When hexagonal Mn$_{6}$ZnGe (manganese zinc germanide) in P$\bar{6}$m2 is calculated with r2SCAN+rVV10, the net spin moment is 2.70 μB per atom.
When rhombohedral Fe$_{3}$NiSi$_{4}$ (iron nickel silicide) in R3 (at 5 GPa) is calculated with DFT-PBEsol, the calculated band gap is 0.00 eV.
We ran r2SCAN+rVV10 on monoclinic Mg-Y-Lu-Co compound Mg$_{3}$Y$_{2}$Lu$_{2}$Co$_{2}$ in Pm (remark: doubtful: it includes the strain energy of another functional's geometry) and found that its energy relative to the P2/m ordering is -7.128 meV per atom.
When Zn6InO8 in Fm-3m is calculated with MACE-MPA-0 (machine-learned potential), the Voigt–Reuss–Hill shear modulus is 22.00 GPa, the VRH-averaged elastic modulus E is 61.52 GPa, the single-crystal elastic constant C11 is 136.1 GPa, the single-crystal elastic constant C12 is 83.06 GPa, the single-crystal elastic constant C44 is 19.42 GPa and the Hill-averaged Poisson ratio is 0.398.
We ran BEEF-vdW on orthorhombic Ru-Cu-Al compound RuCu$_{2}$Al$_{4}$ in Cmmm and found that its formation energy from the elements is -0.38 eV atom⁻¹.
When hexagonal Ti-Ta-Cu compound Ti$_{2}$TaCu$_{6}$ in P6/mmm (at 6 GPa) is calculated with DFT (LDA), the calculated band gap is 0.00 eV.
We ran DFT-PBEsol on tetragonal Sr$_{2}$NbO$_{4}$ (strontium niobium oxide) in I4/mmm and found that its DOS near E$_{F}$ (about ±0.2 eV) is 0.398 states/eV per atom, its Voigt–Reuss–Hill shear modulus is 63.92 GPa, its VRH-averaged elastic modulus E is 166.4 GPa, its single-crystal elastic constant C11 is 272.3 GPa, its single-crystal elastic constant C12 is 51.54 GPa and its single-crystal elastic constant C13 is 92.19 GPa.
We ran DFT (r2SCAN) on monoclinic Pb$_{3}$SSe$_{2}$ in C2/m (C2/m order) and found that its formation energy from the elements is -0.68 eV atom⁻¹.
When rhombohedral Fe-Ir-Zn compound FeIr$_{2}$Zn in R$\bar{3}$m (spins tetrahedral) is calculated with hybrid DFT (HSE06) (remark: doubtful), the DOS near E$_{F}$ (about ±0.4 eV) is 0.413 states/eV per atom and the energy relative to the FM-initialized state is 127.6 meV per Fe atom.
When tetragonal MnN (manganese mononitride) in I4/mmm (+2% biaxial strain in the (001) plane, other dimensions held) is calculated with DFT (LDA), the DOS near E$_{F}$ (about ±0.4 eV) is 0.690 states/eV per atom, the highest spin magnetic moment among all atomic sites is 2.520 Bohr magnetons, the spin-orbit-induced magnetic anisotropy energy (positive for an easy axis) is 0.022 meV per atom, the K$_{u}$ is 0.411 MJ/m³, the orbital part of the moment on the most strongly magnetic element is -0.001 Bohr magnetons and the E(ε) − E(0) is 10.65 meV per atom. Measurements on unstrained MnN (θ, tetragonally distorted rocksalt, I4/mmm) find an ordered moment of 3.3 μB (for Mn, 298 K, neutron powder diffraction).
When monoclinic Ag$_{2}$ZnSiSe$_{2}$Te$_{2}$ in C2 is calculated with PET-OMAD-S+D3(BJ) (machine-learned potential), the Voigt–Reuss–Hill shear modulus is 15.74 GPa, the VRH-averaged elastic modulus E is 43.13 GPa, the Hill-averaged Poisson ratio is 0.370, the longitudinal wave velocity of the polycrystalline aggregate is 3.582 km/s, the shear sound speed (polycrystalline) is 1.626 km/s and the θ$_{D}$ from the mean sound velocity is 186.2 K.
We ran DFT (LDA) on trigonal PtIr$_{2}$Si$_{2}$ (platinum iridium silicide) in P$\bar{3}$m1 and found that its V/N is 14.3 Å^3/atom.
We ran LDA (VWN) on hexagonal zinc telluride in P6$_{3}$mc (+2% uniaxial strain along [11-20]) and found that its hole effective mass (harmonic mean over directions) is 0.185 m_e. As measured, unstrained ZnTe (zinc blende, F-43m) has a hole mass of 0.6 m_e (single value).
When niggliite (PtSn) (+2.4% shear strain between [11-20] and [1-100]) is calculated with hybrid DFT (HSE06), the calculated band gap is 0.00 eV. As measured, unstrained PtSn (B8_1, P63/mmc) has a band gap of 0 eV (a metal, no gap).
When Tl4CdHgSi2S8 in P-42m is calculated with DFT (LDA), the effective mass of electrons is 0.40 m_e.
We ran DFT (r2SCAN) on trigonal Sm$_{2}$CN$_{2}$O$_{2}$ in P$\bar{3}$m1 and found that its V/N is 14.9 Å^3/atom.
We ran DFT-PBEsol on CsTiSe2 in C2/c (remark: doubtful: the gap is so narrow that the bands may be inverted) and found that its effective mass of electrons is 1.67 m_e.
When Na5CuN2 in I4/mmm (-0.5% uniaxial strain along [001]) is calculated with DFT (r2SCAN), the V/N is 22.9 Å^3/atom.
When Ta3B4 in Immm (+1.5% uniaxial strain along [001], other dimensions held) is calculated with DFT (r2SCAN), the DOS near E$_{F}$ (about ±0.2 eV) is 0.252 states/eV per atom, the E(ε) − E(0) is 4.117 meV per atom and the uniaxial normal stress (compression negative) is 8.422 GPa.
When trigonal Cd$_{6}$S$_{2}$SeTe$_{3}$ in P3m1 is calculated with hybrid DFT (HSE06), the calculated lowest direct bandgap is 0.953 eV.
When VRhCoIr in Pmmm is calculated with MS-PBEl, the DOS near E$_{F}$ (about ±0.2 eV) is 0.487 states/eV per atom and the average Fermi velocity is 4.573 10⁵ m/s.
When monoclinic TiMoFe$_{2}$As$_{4}$ (titanium molybdenum iron arsenide) in Pm is calculated with PET-OMat-S (machine-learned potential), the V/N is 15.6 Å^3/atom.
When hcp niobium metal in P6$_{3}$/mmc is calculated with hybrid DFT (HSE06), the DOS near E$_{F}$ (about ±0.2 eV) is 1.071 states/eV per atom, the average Fermi velocity is 5.641 10⁵ m/s and the energy relative to bcc is 316.6 meV per atom.
When monoclinic FeNb$_{2}$S$_{6}$ (iron niobium sulfide) in Cm (+1.6% uniaxial strain along [010], other dimensions held) is calculated with HSE06+D3, the calculated lowest direct bandgap is 1.906 eV, the E(ε) − E(0) is 2.889 meV per atom and the uniaxial normal stress (compression negative) is 2.723 GPa.
When rhombohedral HfV$_{3}$O$_{6}$ (hafnium vanadium oxide) in R$\bar{3}$ is calculated with DFT-PBEsol, the V/N is 11.7 Å^3/atom.
We ran LDA (VWN) on tetragonal Hf-Ti-Pt-In compound HfTiPt$_{9}$In in I4/mmm (at 8 GPa) and found that its DOS near E$_{F}$ (about ±0.4 eV) is 0.397 states/eV per atom.
We ran Stillinger-Weber (force field) on tetragonal ordered Zn$_{0.2}$Hg$_{0.8}$Se$_{0.4}$Te$_{0.6}$ in I$\bar{4}$m2 (+1% biaxial strain in the (001) plane) and found that its V/N is 30.6 Å^3/atom.
We ran MS0 on Mn2Fe4SiGe in P4/mmm and found that its DOS near E$_{F}$ (about ±0.2 eV) is 0.485 states/eV per atom, its near-E$_{F}$ spin polarization is 99.97 % and its highest spin magnetic moment among all atomic sites is 2.784 Bohr magnetons.
We ran rev-vdW-DF2 on rhombohedral Sn$_{2}$HfGeO$_{6}$ in R3 and found that its V/N is 16.2 Å^3/atom.
When AlAgMo2O8 in #164 is calculated with hybrid DFT (HSE06), the calculated band gap is 4.91 eV.
When Mn2AlB2 MAB phase in Cmmm is calculated with TASK, the DOS near E$_{F}$ (about ±0.2 eV) is 0.518 states/eV per atom, the near-E$_{F}$ spin polarization is -51.73 % and the highest spin magnetic moment among all atomic sites is 2.613 Bohr magnetons. When it is measured, the ordered moment is 0.71 μB (for Mn, 1.6 K, neutron powder diffraction).
We ran MS1 on tetragonal Zr-Pd-Cu compound ZrPd$_{2}$Cu in I4/mmm (-1.5% biaxial strain in the (110) plane) and found that its DOS near E$_{F}$ (about ±0.2 eV) is 0.376 states/eV per atom and its average Fermi velocity is 5.321 10⁵ m/s.